Simulation summary

| Formula | Space group | Case | experiment | Theory | Remark | Maximum zone-center phonon frequency (no LO-TO splitting) [cm-1] |
|---|---|---|---|---|---|---|
| ordered SrZr0.5Hf0.5O3 | Amm2 | - | - | MACE-MPA-0+D3(BJ) (machine-learned potential) | without LO-TO splitting | 804 |
| HfTiVN3 | P3m1 | - | - | SevenNet-l3i5 (machine-learned potential) | without LO-TO splitting | 557 |
| ordered SnHf0.5Zr0.5O3 | Fm-3m | - | - | PBEsol | without LO-TO splitting | 858 |
| MgGeAs2 (magnesium germanium diarsenide) | Pna21 | - | - | PET-OMat-S (machine-learned potential) | without LO-TO splitting | 282 |
| AgCu2In | F-43m | - | - | PBEsol | without LO-TO splitting | 176 |
| FePdNi2 | R3m | - | - | MACE-MPA-0 (machine-learned potential) | without LO-TO splitting | 276 |
| 2H-germanium | - | +1.2% biaxial strain in the (0001) plane | unstrained Ge (4-layer polytype, P63/mmc): highest zone-centre phonon = 299 cm⁻¹ (powder, Raman) | GFN1-xTB (tight binding) | without LO-TO splitting | 227 |
| ScNbMnCo | P4mm | - | - | PET-OMat-S (machine-learned potential) | without LO-TO splitting | 302 |
| hexagonal trilithium phosphide | - | +2% biaxial strain in the (0001) plane | - | PBEsol | without LO-TO splitting | 488 |
| fluorite-type Al2Cu | - | -3% biaxial strain in the (001) plane, other dimensions held | - | PBEsol | without LO-TO splitting | 336 |
| hexagonal diamond Si | P63/mmc | +1% biaxial strain in the (10-10) plane, other dimensions held | unstrained Si (4-layer polytype, P63/mmc): highest zone-centre phonon = 516 cm⁻¹ (powder, Raman at room temperature) | PBE | without LO-TO splitting | 490 |
| B2 TiNi | Pm-3m | - | - | MACE-MPA-0 (machine-learned potential) | without LO-TO splitting | 171 |
| YAg | Pm-3m | - | - | PBEsol | without LO-TO splitting | 124 |
| ordered In0.5Ga0.5P0.5As0.5 | P-4m2 | - | - | GFN1-xTB (tight binding) | without LO-TO splitting | 348 |
| ordered Ge0.375Si0.625 | Pmm2 | - | - | Tersoff (force field) | without LO-TO splitting | 510 |
| CdCl2-type nickel dichloride | - | at 3 GPa | - | PBE+D3(BJ) | without LO-TO splitting | 284 |
| wurtzite SiGe | P63mc | - | Si0.5Ge0.5 (diamond-type random alloy, Fd-3m): highest zone-centre phonon = 490 cm⁻¹ (film, 300 K, Raman scattering) | r2SCAN | without LO-TO splitting | 413 |
| CuGaS2 (copper thiogallate) | P4/mmm | +2% uniaxial strain along [001] | unstrained CuGaS2 (chalcopyrite, I-42d): highest zone-centre phonon = 372 cm⁻¹ (Raman spectroscopy) | CHGNet 0.3.0 (machine-learned potential) | without LO-TO splitting | 144 |
| PtSe2 (platinum(IV) selenide) | - | ultrathin sheet, on the lattice of ZrSe2 | - | PW91 | without LO-TO splitting | 221 |
| NiAs-type IrSn | P63/mmc | - | - | CHGNet 0.3.0 (machine-learned potential) | without LO-TO splitting | 128 |
| TiPt3Si4 | Pm | - | - | PET-MAD-S 1.6 (machine-learned potential) | without LO-TO splitting | 397 |
| HfGe3O8 | Cmmm | - | - | PBEsol | without LO-TO splitting | 827 |
| Cs2AgGaF6 | Fm-3m | - | - | PBEsol | without LO-TO splitting | 494 |
| TaN (tantalum(III) nitride) | P63/mmc | - | - | PET-OMat-S (machine-learned potential) | without LO-TO splitting | 626 |
| ordered NbAs0.25P0.75 | C2 | - | - | PET-OMAD-S (machine-learned potential) | without LO-TO splitting | 381 |
| ordered Ta0.5Nb0.5C | P-6m2 | - | - | PBEsol | without LO-TO splitting | 695 |
| HfCo3C2 | P6/mmm | - | - | PBE | without LO-TO splitting | 614 |
| Zn3SeTe2 | I-4m2 | - | - | LDA | without LO-TO splitting | 212 |
| rutile hafnium dioxide | - | - | HfO2 (monoclinic, P21/c): highest zone-centre phonon = 774 cm⁻¹ (highest Raman-active mode, Raman spectroscopy) | r2SCAN | without LO-TO splitting | 801 |
| CaGeCO | P3m1 | - | - | PBEsol | without LO-TO splitting | 771 |
| ScAlO3 (scandium orthoaluminate) | C2/m | - | - | MACE-MPA-0 (machine-learned potential) | without LO-TO splitting | 727 |
| CoSe (cobalt monoselenide) | P63/mmc | -3.6% uniaxial strain along [0001], other dimensions held | - | PBEsol | without LO-TO splitting | 308 |